Computed values

According to GGA-PBE, TiSiC2 (P3m1) has a theoretical direct band gap of 1.070 eV.

According to MACE-MPA-0 (machine-learned potential), the (100) face of PtNi6 intermetallic (C2/m, no. 12) (15.0-Å-thick slab) has a γ_surf of 2.69 J/m^2.

According to LDA, a neutral Zr vacancy (site 2 of 2) in HfZr3O8 (Amm2) (24-atom cell) has a net spin magnetisation per cell of 4 μB and a largest local magnetic moment (spin contribution) of 0.605 μB.

According to PET-OMat-S (machine-learned potential), Pt substituting for Ni in C15 LaNi2 (Fd-3m) (1 in 16) has an energy of substitution of -1.29 eV.

According to HSE06@PBE, the (001) face of moganite (SiO2) (13.7-Å-thick slab) has a theoretical band gap of 4.03 eV. Measurements on bulk SiO2 (phase not stated) find a band gap of 9.0 eV (300 K).

According to LDA, the (010) face of aluminum gallium nitride (AlGa3N4) (Cm, no. 8) (6.3-Å-thick slab) has an ionization potential (IP) of 6.15 eV.

At the PBE+U level, magnesium chromium oxide (MgCr2O4) (I41/amd, no. 141) shows a largest local magnetic moment (spin contribution) of 2.967 μB. As measured, MgCr2O4 (I41/amd) has an ordered moment of 2.08 μB (for Cr, neutron diffraction).

At the r²SCAN level, the (110) face of calcium hydride (CaH2) (Fm-3m, no. 225) (11.4-Å-thick slab) shows a theoretical direct band gap of 1.180 eV.

At the HSE06@PBE level, a (110) film of indium antimonide (InSb) (roughly 9 angstroms thick) shows a theoretical band gap of 1.16 eV.

At the PBE+D3(BJ) level, a neutral N interstitial in InTe (Fm-3m) (32-atom cell) shows an average DOS within approximately ±0.4 eV of the Fermi level of 0.400 states/eV per atom.

According to MACE-MPA-0 (machine-learned potential), barium nickel bismuth oxide (BaNi2Bi2O8) (R-3, no. 148) (remark: doubtful: it relaxed to a cell whose proportions differ from the given one's by over 8%) has a GH of 26.22 GPa, an isotropic Young's modulus in the Voigt–Reuss–Hill (VRH) scheme of 67.65 GPa, a C11 of 114.7 GPa, a C12 of 59.67 GPa, a C13 of 30.44 GPa and a C33 of 57.47 GPa.

According to PBE+D3(BJ), a sheet of VPt3Se8 (P-3m1) (2 layers) has a WF of 5.19 eV.